1. Cs₂AgGa₃F₁₂ (space group R3̄m): r²SCAN shifted to the HSE06 gap n(E ⊥ c) at 589 nm 1.49, index of refraction along c at a wavelength of 589 nm 1.50
2. La₃ZrSb₅ (space group P6₃/mcm): r²SCAN+rVV10 La 5d electron count per atom (filled states) 2.1, La 4f electron count per atom (filled states) 0.2, E_F-referenced center of mass of the occupied La 4f partial DOS -1.40 eV, Zr 4d electron count per atom (filled states) 3.1, E_F-referenced center of mass of the occupied Zr 4d partial DOS -2.22 eV, Sb 5s electron count per atom (filled states) 1.6
3. Li4Br3Cl (space group Pmn21): r²SCAN shifted to the HSE06 gap refractive index for 589 nm light polarised parallel to the a-axis 1.66, refractive index at 589 nm for light polarized along b 1.66, index of refraction along c at a wavelength of 589 nm 1.67
4. C10H10CuN2O6P2 (space group P-1): HSE06 max abs(m) in Cu atomic spheres 0.75 Bohr magnetons
5. TaPd₂Cu (space group Pmmn): r²SCAN average Bader charge of Ta 1.52 e, average Bader charge of Pd -0.69 e, average Bader charge of Cu -0.14 e
6. V₃CrRh (space group C2/m): r²SCAN net magnetic moment μ 0.12 Bohr magnetons per atom
7. Sc3Zr2 (space group C2/c): r²SCAN (remark: metallic, and in good metals electrons carry most of the heat) K/μ 1.80, longitudinal speed of sound 5.29 km/s, sound velocity v_T (shear mode) 2.99 km/s, average elastic wave velocity v_m 3.33 km/s, Debye temperature 343 K, minimum phonon thermal conductivity 0.75 W m-1 K-1
8. Ba₄Ag₂O (space group I4/mmm): r²SCAN formation energy per atom -0.89 eV per atom
9. RhPt₆Cu (space group P4/mmm): r²SCAN ⟨V_Bader⟩(Rh) 13.3 Å³, ⟨V_Bader⟩(Pt) 15.7 Å³, ⟨V_Bader⟩(Cu) 10.0 Å³
10. Sr₂Bi₂O₂S₃ (space group C2/m): r²SCAN energy spacing of the two uppermost valence bands 1.25 eV
11. AgAu₂Al₂ (space group P1̄): r²SCAN density of states at the Fermi energy including spin-orbit interaction 0.22 per eV per atom
12. Na2S (space group P63/mmc): r²SCAN formation energy per atom -1.18 eV per atom; vs lab value: Na2S (Fm-3m): formation enthalpy = -365 kJ/mol (298 K, thermochemical tables)
13. Rb2Ni3Te4 (space group Fmmm): r²SCAN+rVV10 formation energy per atom -0.52 eV per atom
14. Ca₈P₅H (space group I4̄): r²SCAN with spin–orbit coupling spin splitting ΔE_VB 0.00 meV, SOC-induced conduction-band spin splitting 0.00 meV
15. Ca₃N₄ (space group C2/m): r²SCAN calculated bandgap energy 0.00 eV
16. PrNiIn₄ (space group Cmcm): r²SCAN electric field gradient V_zz at Ni -1.37 ×10²¹ V/m², EFG asymmetry (Ni) 0.41, Ni quadrupolar coupling constant C_Q (absolute value) 5.38 MHz, max. NQR freq. (Ni) 2.77 MHz
17. Cr₂Th₃N₆ (space group I4/mmm): r²SCAN density of states at the Fermi energy including spin-orbit interaction 0.24 per eV per atom
18. RbLa2AgS4 (space group Cmcm): r²SCAN+rVV10 shifted to the HSE06 gap refractive index for 589 nm light polarised parallel to the a-axis 2.48, refractive index at 589 nm for light polarized along b 2.40, index of refraction along c at a wavelength of 589 nm 2.50
19. Sr₅Zn₂Sn (space group I4/mcm): r²SCAN 4d-projected local density of states at the Fermi level per eV per strontium atom 0.76, 3d-projected local density of states at the Fermi level per eV per zinc atom 0.007, 5s-projected local density of states at the Fermi level per eV per tin atom 0.014, 5p-projected local density of states at the Fermi level per eV per tin atom 0.39
20. LuBi₃O₆ (space group R3̄): r²SCAN electron effective mass m* 1.20 m_0
21. Ir₂CoSi (space group Cmcm): r²SCAN unscreened Drude plasma energy 4.75 eV, lowest bare plasma energy over all polarisations 3.16 eV, solar absorptivity of the opaque material 43 %, visible light transmittance of a 10 nm film 23 %, hyperbolic spectral bandwidth Δ(ħω) 0.00 eV, ⟨ε_2^inter⟩ (800–2500 nm) 32
22. Ca₂PmTaO₆ (space group Pc): r²SCAN (remark: 4f levels left out) calculated minimum direct band gap 5.00 eV, calculated E_g^SOC 4.80 eV, calculated smallest direct gap including spin–orbit coupling (SOC) 4.89 eV
23. RbTlO (space group C2/m): r²SCAN+rVV10 electric field gradient V_zz at Rb 2.86 ×10²¹ V/m², EFG asymmetry (Rb) 0.83, Rb quadrupolar coupling constant C_Q (absolute value) 9.23 MHz, max. NQR freq. (Rb) 5.12 MHz, electric field gradient V_zz at Tl -33.0 ×10²¹ V/m², EFG asymmetry (Tl) 0.27
24. Eu(NO₃)₃ (space group P2₁/c): r²SCAN+rVV10 linear pressure coefficient of E_g 43.4 meV/GPa, calculated derivative of the band gap with respect to ln V -0.97 eV, calculated slope of the minimum direct gap vs. ln(V/V_0) -0.92 eV, d(log moment)/d(log volume) 0.08, bulk modulus (K) 22.3 GPa